Calculated properties

crystal; space group; system; functional; remark; highest phonon wavenumber at q = 0 (without LO–TO splitting) [cm^-1]; lab value
ε-FeSi; P213; at 12 GPa; DFT (PBEsol); without LO-TO splitting; 514; FeSi (cubic, P213) at ambient pressure: highest zone-centre phonon 466 cm⁻¹ (single crystal, 20 K, infrared reflectivity with Kramers-Kronig analysis)
AlCu5; P2/m; -; SevenNet-l3i5 (machine-learned potential); without LO-TO splitting; 314; -